DFT results

compound; space group; case; theory; remark; result; observed
Mn3Ir; -; (0001) film, about 8 Å thick, with Mg for the outermost Mn; PBE; -; near-Fermi-level density of states (DOS, window half-width ≈ 0.2 eV) 1.013 states/eV per atom; -
Ti3SiO8; Immm; -; rigid-ion Morse (force field); -; volume per atom 9.9 A^3/atom; -
Sn4Ni2CoAu; P2/m, no. 10; -; PET-OMat-S (machine-learned potential); -; "transverse wave speed c_T in a polycrystalline solid 1.974 km/s; elastic Debye temperature θ_D 248.3 K"; -
AlCuSSe; R3m, no. 160; -; PBE; -; calculated E_gap (HOMO-LUMO) 0.073 eV; -
moganite (SiO2); C2/c; -; MACE-MPA-0 (machine-learned potential); -; volume per atom 13.8 A^3/atom; volume = 12.67 Å³/atom (298 K, diffraction)
Si2GeSn; R3m; Mg substituting for Sn, 1 in 7; PBE; -; "unit-cell parameter a 4.036 Å; lattice constant c 20.78 Å; mean distance between the dopant and its 4 nearest neighbours 2.562 Å; per-atom volume change ΔV/V_0 -1.576 %"; -
GaZnNi2; -; slab model of the (110) surface, about 8 Å thick, with In for the outermost Ga; PBEsol; -; "mean nearest-neighbour (NN) spacing 2.437 Å; vertical distance between the top and bottom atoms 7.122 Å; distance from a substituted site to the nearest host atom in the film 2.586 Å"; -
β-Sn3N4; P63/m; -; PBE; doubtful: the gap is so narrow that the bands may be inverted; directional harmonic mean hole mass ⟨1/m_h*⟩⁻¹ 3.179 m_0; -
NaS2; I-42d; (110) surface, 6.9 Å film; HSE06@PBE; -; ionization potential 6.03 eV; -
hafnium disulphide; I-42d, no. 122; point defect Al_Hf, 25% Al; r2SCAN; -; "net spin magnetic moment per cell 1 μ_B; maximum site-projected spin moment 0.297 μ_B"; -
Ru4Nb3Ta; -; slab model of the (010) surface, about 12 Å thick (on the ordered crystal's own axes), with Ti for the outermost Nb; PBEsol; -; near-Fermi-level density of states (DOS, window half-width ≈ 0.2 eV) 1.121 states/eV per atom; -
B2NAs; P3m1; -; PET-OMat-S (machine-learned potential); -; maximum zone-centre phonon frequency ω_max of the modelled cell 889.1 cm-1; -
In3AlGa2P5As; P1; -; HSE06@PBE; -; calculated band-gap energy 1.44 eV; -
Al2BN3; Cmc2_1, no. 36; (100) face, 4.5 Å film; PBE0@PBE; -; ionization potential 5.74 eV; -
SnGe3S4; -; 2D sheet; HSE06; doubtful; ionization potential 5.50 eV; -
Ga5AlP6; Cm; -; PBE; -; ΔE_f -0.49 eV atom⁻¹; -